DFT results

r²SCAN run on AlSi (space group P2/m, No. 10) finished: V/N = 18.3 Å³ per atom
r2SCAN+U run on NiIn3O6 (space group R-3, No. 148) finished: theoretical electronic band gap = 0.00 eV
r²SCAN run on Zn2N (space group Ia-3, No. 206) finished: formation energy from the elements = 0.15 eV atom⁻¹
r²SCAN run on CoPd3Ge2 (space group P-62m, No. 189), (10-10)-oriented surface finished: work function φ = 4.68 eV
r²SCAN run on Ba4Bi2Te (space group I-42d, No. 122) finished: shear modulus G = 17 GPa, Young's modulus = 41 GPa
r²SCAN run on Nb4W5Bi (space group P4/m, No. 83), (100)-oriented surface finished: work function φ = 4.15 eV
r²SCAN run on Hg5Ni3O8 (space group R-3m, No. 166) finished: shear modulus G = 20 GPa, Young's modulus = 57 GPa
HSE run on ScVO4 (space group P21) finished: theoretical electronic band gap = 3.16 eV; vs measured: ScVO4 (I41/amd): optical gap = 3.49 eV (77 K, lowest band of the luminescence excitation spectrum)
r2SCAN+U run on LiMnO2 (space group P21/c, No. 14) finished: formation energy from the elements = -2.14 eV atom⁻¹; vs measured: LiMnO2 (Pmmn): formation enthalpy = -839.4 kJ/mol (powder, 300 K)
r²SCAN run on In4C (space group P-3m1, No. 164) finished: V/N = 25.0 Å³ per atom
r²SCAN run on Hf2Si (space group Pnma, No. 62) finished: V/N = 19.0 Å³ per atom
r2SCAN+rVV10 run on SnW2Se6 (space group P3, No. 143) finished: magnetic moment per atom = 0.00 Bohr magnetons per atom
GW (G₀W₀@HSE06) run on CdI2Cl3 (space group P-1) finished: theoretical electronic band gap = 3.25 eV
r2SCAN+U run on LiCoMnO4 (space group Imma, No. 74) finished: V/N = 9.3 Å³ per atom
r²SCAN run on Pt2MnIn (space group I4/mmm, No. 139) finished: V/N = 16.1 Å³ per atom
r²SCAN run on Mg2ScV3N6 (space group C2/m, No. 12) finished: shear modulus G = 175 GPa, Young's modulus = 420 GPa
r2SCAN+U run on ErNi2ScO5 (space group P-1) finished: formation energy from the elements = -2.74 eV atom⁻¹
r2SCAN+U run on AlMo7O12 (space group R-3, No. 148) finished: largest atomic magnetic moment = 1.77 Bohr magnetons, net magnetization = 0.00 T, ferromagnetic stabilization energy relative to the lowest competing magnetic order = -255 meV per magnetic atom
PET-MAD, harmonic, on a structure that the potential relaxed and DFT didn't run on Zn2Sc2O5 (space group Pc, No. 7) finished: lowest zone-center optical phonon frequency (MLIP, imaginary shown as negative) = 39 cm⁻¹, ML-potential frequency of the top Gamma-point phonon excluding the LO shift = 680 cm⁻¹, lowest phonon frequency at cell-doubling wavevectors from a machine-learning potential (negative if imaginary) = 18 cm⁻¹, largest imaginary phonon frequency from a machine-learning potential (given as negative, 0 if none) = 0 cm⁻¹, maximum phonon frequency (machine-learning potential) = 715 cm⁻¹, mean phonon frequency ⟨ω⟩ (MLIP) = 344 cm⁻¹
r²SCAN run on Ta3Mo3C (space group P4/mmm, No. 123) finished: V/N = 14.9 Å³ per atom
r2SCAN+U run on NiMnTi2O6 (space group R3, No. 146) finished: magnetic moment per atom = 0.30 Bohr magnetons per atom
r²SCAN run on RbCeHgO3 (space group Cm, No. 8) finished: theoretical minimum direct band gap = 0.75 eV
r2SCAN+rVV10 run on Cu5Te2F (space group P21/c) finished: largest atomic magnetic moment = 0.65 Bohr magnetons, net magnetization = 0.00 T, abs(P(EF)) = 0.00 %, ferromagnetic stabilization energy relative to the lowest competing magnetic order = -23 meV per magnetic atom
HSE run on MgPdW2O8 (space group P42/mmc, No. 131) finished: theoretical electronic band gap = 3.81 eV